Q: What does DFT (r2SCAN) give for Al substituting for Pb (6-fold site) in Rh3Pb2Se2 in R-3m (1 in 8)?
A: The density of states N(E) averaged over approximately E_F ± 0.4 eV is 0.431 states/eV per atom.

Q: What does LAK give for CeLaFe2Si2 in P4mm, tetragonal?
A: The density of states N(E) averaged over approximately E_F ± 0.4 eV is 0.986 states/eV per atom.

Task: estimate the DFT (PBEsol) result for the (010) surface plane of Al2B3P5 in Cm, monoclinic (d_slab = 3.4 Å).
Answer: surface energy 0.86 J/m²

Q: What does DFT (PBE) give for ordered Ge1.5Sn0.5SiN4 in Pm, monoclinic?
A: The E_f is -0.22 eV/atom.

Task: estimate the DFT (r2SCAN) result for Pb substituting for In in InGa2P2Sb in P3m1 (1 in 4) (remark: doubtful).
Answer: density of states N(E) averaged over approximately E_F ± 0.4 eV 0.167 states/eV per atom

Task: estimate the DFT (r2SCAN) result for η-AuSn4 in Ccce.
Answer: density of states N(E) averaged over approximately E_F ± 0.2 eV 0.404 states/eV per atom

Task: estimate the DFT-LDA result for Cr3MnGaAl in P4mm, tetragonal.
Answer: density of states N(E) averaged over approximately E_F ± 0.2 eV 0.693 states/eV per atom

Task: estimate the rVV10 result for a 2D slab of boron nitride (BN) in P-6m2, hexagonal (4-layer slab).
Answer: energy of cleavage 0.47 J/m²

Task: estimate the DFT (PBE) result for P replacing O (P_O) (next to 2 Nb and 1 Ta) in TaNbO5 in Pmn2_1, orthorhombic (1 out of 20).
Answer: unit-cell parameter a 3.864 Å, unit cell dimension b 3.886 Å, cell length c 14.59 Å, average bond length at the dopant site (3 nearest neighbors) 2.584 Å and ΔV_atom/V_atom 9.989 %

Task: estimate the DFT-LDA result for a (0001)-oriented slab of germania (GeO2) (≈10 Å thick, O → Se substitution at the outermost O sites).
Answer: ionization energy 5.59 eV

Q: What does DFT (r2SCAN) give for As replacing O (As_O) (next to 1 Ti) in Ba2SnTiO6 in Amm2, orthorhombic (1 out of 18)?
A: The net μ_spin per cell is 1 μ_B and the maximum local spin moment is 0.341 μ_B.

Q: What does DFT (PBEsol) give for a neutral Te vacancy (next to 2 In and 1 Sb) in a sheet of InSbTe3 (20-atom cell)?
A: The work function φ is 4.66 eV.

Task: estimate the DFT-LDA result for the neutral Sb vacancy (V_Sb) (next to 1 Al and 3 Ga) in GaAl2Sb3 in P3m1, trigonal (24-site supercell) (remark: doubtful).
Answer: net μ_spin per cell 0.271 μ_B and maximum local spin moment 0.017 μ_B

Task: estimate the DFT (PBE) result for the neutral O vacancy (V_O) (site 1 of 4) in TaAsO5 in Pnma, orthorhombic (28-atom supercell, referenced to the pure elements) (remark: doubtful).
Answer: E_f 2.31 eV

Task: estimate the DFT (r2SCAN) result for neutral Li on the Zn site (Li_Zn) in half-Heusler lithium zinc phosphide (24-site supercell) (remark: doubtful).
Answer: net μ_spin per cell 0.407 μ_B and maximum local spin moment 0.031 μ_B

Task: estimate the vdW-DF-cx result for a sheet of 2H-TaS2 in P63/mmc (3 layers).
Answer: work function φ 6.02 eV
Experiment gives TaS2 (P63/mmc) a work function of 5.6 eV.

Task: estimate the DFT (PBEsol) result for the (110) surface plane of Heusler VMn2Al (d_slab = 4.1 Å) (remark: doubtful).
Answer: work function φ 4.61 eV

Q: What does PBE+D3(BJ) give for a 2D slab of indium monotelluride (InTe) in P-6m2, hexagonal (2-layer slab) (remark: doubtful)?
A: The ionization energy is 5.03 eV.

Task: estimate the WC result for the (001) surface plane of potassium chloride (KCl) (d_slab = 15.6 Å) (remark: doubtful: it includes the strain energy of another functional's geometry).
Answer: surface energy 0.11 J/m²
Experiment gives it a surface energy of 0.11 J/m² (single crystal, (001) face, 298 K, in air, cleavage).

Q: What does r2SCAN+D3(BJ) give for the (101) surface plane of Th2Cu in I4/mcm, tetragonal (d_slab = 8.9 Å)?
A: The work function φ is 3.16 eV.

Task: estimate the PBE+D3(BJ) result for Hf2P3I3 in Pm, monoclinic.
Answer: mean spacing of neighbouring layers 9.062 Å

Task: estimate the DFT (PBE) result for the (110) surface plane of zinc-blende TlBi (d_slab = 9.9 Å) (remark: doubtful).
Answer: density of states N(E) averaged over approximately E_F ± 0.2 eV 0.151 states/eV per atom

Task: estimate the MACE-MPA-0 (machine-learned potential) result for ordered CdS0.5Se0.5 in P3m1, trigonal.
Answer: average volume per atom 28.2 Å³/atom

Q: What does DFT (r2SCAN) give for the neutral Mo vacancy (V_Mo) in Cr3Si-type Mo3Os (osmium-rich, 32 atoms/cell)?
A: The E_f is 2.51 eV.